Calculated properties

Crystal  Space group  Case  Functional  Work function [eV]  experiment
monoclinic MoTe2  -  2D sheet, 1-layer-thick film  PBE+D3(BJ)  4.4  MoTe2 (1T' (monoclinic), P21/m): work function = 4.5 eV (film, UPS)
AuIn  P4/mmm  (110) surface, film 13.4 angstroms in thickness  DFT-r2SCAN  4.3  -
CrB-type CaSi  -  (001) surface, film 9.7 angstroms in thickness  DFT-r2SCAN  3.5  -
AgCu  R-3m  (11-20) surface, film 8.3 angstroms in thickness  DFT-PBEsol  4.4  -
η2-AlCu  C2/m  (010) surface, film 4.0 angstroms in thickness  DFT-r2SCAN  4.7  -
HfWC  P3m1  (11-20) surface, film 6.2 angstroms in thickness  DFT-PBE  3.4  -
Mo2SeS3  -  In substituting for Mo (next to 4 S and 2 Se) in a sheet, 25% In  rSCAN  5.7  -
YPb3  Pm-3m  (111) surface, film 14.1 angstroms in thickness  DFT (LDA)  4.0  -